Simulation summary

formula  space group  system  functional  remark  volume [Å³/atom]  measured
AgIn  P-6m2  +4.5% biaxial strain in the (0001) plane  DFT-PBEsol  -  20.8  -
wurtzite CdS  -  -  DFT-r2SCAN  -  25.4  volume = 25.12 Å³/atom (diffraction)
Ti2IrPdSi4  Pm  -  DFT-r2SCAN  -  14.5  -
Ni3Si  Pm-3m  at 5 GPa  GFN1-xTB (tight binding)  -  11.8  -
MoWO5  Amm2  -  PET-OMAD-S (machine-learned potential)  -  13.1  -
SiO2  P6222  -1.5% biaxial strain in the (10-10) plane  non-SCC DFTB (tight binding)  -  12.8  unstrained SiO2 (P6222): volume = 13.23 Å³/atom (diffraction)
ScNb2VB4  P1  -  r2SCAN+rVV10  -  11.1  -
Au2CuIn3Sn6  Cm  -  DFT-PBEsol  -  24.7  -
Li3Au5  P3m1  -  DFT-PBE  doubtful  17.1  -
KLaTi2O6  Amm2  -  vdW-DF-C09  -  11.8  -
L10 FeNi  -  -  DFT-PBEsol  -  10.9  volume = 11.49 Å³/atom (diffraction)
ordered Sn0.375Ge0.625  Pmm2  -  GFN1-xTB (tight binding)  -  27.1  -
ordered Si0.5Ge0.125Sn0.375  Cm  -3% biaxial strain in the (001) plane  DFT-r2SCAN  -  24.6  -
AuCl  I4_1/amd  -  DFT-PBE  -  27.9  -
Sc6InN7  Immm  -  DFT (LDA)  -  11.1  -
ordered Mg0.25Hg0.25Zn0.5Te  Cm  -  DFT-PBE  -  32.5  -